Within r2SCAN, orthorhombic Mo2FeB (Cmcm, no. 63) is found to have a density of 8.65 g/cm³, an energy above competing phases of 246 meV/atom, a cohesive energy of 5.57 eV/atom and a states at Fermi level of 0.62 per eV per atom. Tl2Mg(CO3)2 (R-3m) was studied in r2SCAN+rVV10, where its calculated band gap equals 3.66 eV. orthorhombic CsCuMgF6 (Imma, no. 74) was studied in PBE, where its largest atomic moment equals 1.03 μB, its magnetisation equals 0.00 T and its lead of parallel spins over the best other order equals -95 meV per magnetic atom. triclinic Li2Mo3S4 (P1, no. 1) was studied in PBE, where its density equals 4.80 g/cm³, its energy above competing phases equals -13 meV/atom and its cohesive energy equals 4.77 eV/atom. Within r2SCAN, tetragonal NaMn4HO4 (I-4, no. 82) is found to have a formation energy of -1.54 eV/atom. Within r2SCAN+U, monoclinic Li3Mo4O8 (C2, no. 5) is found to have a density of 5.37 g/cm³ and an energy above competing phases of 58 meV/atom. Within r2SCAN, rhombohedral Ta8Ir (R-3, no. 148) is found to have a formation energy of -0.21 eV/atom. rock-salt TmS was studied in PBE, where its density equals 8.34 g/cm³, its energy above competing phases equals -150 meV/atom and its states at Fermi level equals 0.44 per eV per atom. Within a Pourbaix diagram (r2SCAN, with tabulated energies of ions and oxides), rhombohedral CuMo6S8 (R-3, no. 148) is found to have a share of its atoms other than O and H that dissolve or leave as gas at pH 0 and 0 V of 20 %, a volume of the solids with oxygen that it turns into at pH 0 and 0 V, over its own of 0.0 and a driving force to decompose in water at pH 0 and 0 V of 0.25 eV per atom. monoclinic Li2FeCl5 (C2/c, no. 15) was studied in r2SCAN+U, where its density equals 2.54 g/cm³ and its energy above competing phases equals 25 meV/atom. Within r2SCAN, Li3Al3Te2O12 (R3) is found to have a bulk modulus of 162 GPa. monoclinic NaCrH4 (P2_1/c, no. 14) was studied in r2SCAN, where its volume equals 9.6 Å³/atom. rhombohedral CaEuO2 (R-3m, no. 166) was studied in PBE, where its volume equals 15.2 Å³/atom. rhombohedral SrMnF6 (R-3m, no. 166) was studied in r2SCAN, where its shear modulus equals 28 GPa and its Young's modulus equals 75 GPa. Within r2SCAN, Hf6NiAl2 (P-62m) is found to have a density of 11.21 g/cm³, an energy above competing phases of -25 meV/atom, a cohesive energy of 5.92 eV/atom and a states at Fermi level of 0.80 per eV per atom. Within r2SCAN+rVV10, monoclinic Re2OBr4Cl2 (C2/m, no. 12) is found to have a volume of 23.9 Å³/atom. Within r2SCAN+U, RbNiO2 (I-42d) is found to have a magnetic moment of 0.00 μB/atom. tetragonal Na2BeSiO4 (I-4, no. 82) was studied in r2SCAN, where its formation energy equals -2.67 eV/atom. Cs2ScF5 (P4/mmm) was studied in r2SCAN, where its density equals 3.66 g/cm³ and its cohesive energy equals 4.91 eV/atom. Within r2SCAN, orthorhombic Y3Ni2 (Cmmm, no. 65) (no spin) is found to have a shear modulus of 19 GPa and a Young's modulus of 51 GPa. Within PBE, tetragonal Cr5F14 (P4/m, no. 83) is found to have a formation energy of -2.56 eV/atom. NaBrF2 (I-4m2) was studied in r2SCAN, where its volume equals 23.9 Å³/atom. Na4BaO3 (Imm2) was studied in r2SCAN, where its volume equals 17.7 Å³/atom. orthorhombic Ca2Co2NiGe5 (Ibam, no. 72) was studied in r2SCAN, where its formation energy equals -0.40 eV/atom.